DFT results

beta-MoB (Cmcm), +1.6% uniaxial strain along [010] by PET-MAD-S 1.6 (machine-learned potential) => volume 10.4 Å³ per atom [measured: unstrained MoB (I41/amd): volume 10.23 Å³/atom (diffraction)]
Cd<sub>2</sub>GeO<sub>4</sub> (I4/mmm, No. 139) by DFT-PBEsol => volume 11.5 Å³ per atom [measured: Cd2GeO4 (Pnma): volume 13.54 Å³/atom (diffraction)]
Ba<sub>3</sub>Mg<sub>2</sub>Cu<sub>2</sub>As<sub>4</sub> (P-3m1, No. 164), under uniaxial strain of -1% in the [11-20] direction by DFT-r2SCAN => volume 25.8 Å³ per atom
C12H8O4S4 (C2221), -2.4% biaxial strain in the (001) plane by SevenNet-l3i5+D3(BJ) (machine-learned potential) => volume 10.3 Å³ per atom [measured: unstrained C12H8O4S4 (C2221): volume 11.22 Å³/atom (293 K, diffraction)]
α-Fe<sub>2</sub>O<sub>3</sub> (R-3c, No. 167), at 5 GPa by MACE-MPA-0 (machine-learned potential) => volume 10.6 Å³ per atom [measured: Fe2O3 (R-3c) at ambient pressure: volume 10.06 Å³/atom (diffraction)]
MnNi2P (P4/mmm) by PET-OMat-S (machine-learned potential) => volume 11.0 Å³ per atom
NbV<sub>2</sub>Si (Ama2, No. 40), (100) biaxial strain, ε = -0.5% by DFT-HSE06 => volume 13.8 Å³ per atom
Cu<sub>3</sub>Co<sub>5</sub> (Pmm2, No. 25) by DFT-PBEsol => volume 10.7 Å³ per atom